{"formula": "Ti2NiPdGa2", "sg": "P-6m2", "case": "at 12 GPa", "xc": "HSEsol", "average volume per atom [Å3/atom]": 13.0}
{"formula": "D022 TaNi3", "sg": "I4/mmm", "case": "-1.2% biaxial strain in the (100) plane", "measured": "unstrained TaNi3 (I4/mmm): volume 12.26 Å³/atom (diffraction)", "xc": "HSE06", "average volume per atom [Å3/atom]": 11.8}
{"formula": "low-temperature orthorhombic NaCN", "sg": "Pmmn", "xc": "HSE06", "average volume per atom [Å3/atom]": 16.2}
{"formula": "ScRhNiZn", "sg": "F-43m", "xc": "r2SCAN", "average volume per atom [Å3/atom]": 14.1}
{"formula": "Bi2Ge2O7", "sg": "C2/m", "xc": "HSE06", "average volume per atom [Å3/atom]": 14.9}
{"formula": "LaScPd2Ga2", "sg": "P-3m1", "xc": "r2SCAN", "average volume per atom [Å3/atom]": 20.0}
{"formula": "Sr3InO", "sg": "Pm-3m", "case": "-1% biaxial strain in the (001) plane", "xc": "SevenNet-l3i5 (machine-learned potential)", "average volume per atom [Å3/atom]": 28.5}
{"formula": "La5YO9", "sg": "P31m", "xc": "OFR2", "average volume per atom [Å3/atom]": 15.5}
{"formula": "BaMg2AgZn", "sg": "I4mm", "xc": "r2SCAN", "average volume per atom [Å3/atom]": 26.3}
{"formula": "CdSb2PbO6", "sg": "R3", "xc": "PBEsol", "average volume per atom [Å3/atom]": 15.7}
{"formula": "CuNi2InSb", "sg": "P3m1", "xc": "LDA", "average volume per atom [Å3/atom]": 15.1}
{"formula": "SrHfV2O8", "sg": "C2/m", "case": "-1.5% uniaxial strain along [001]", "xc": "PBEsol", "average volume per atom [Å3/atom]": 15.2}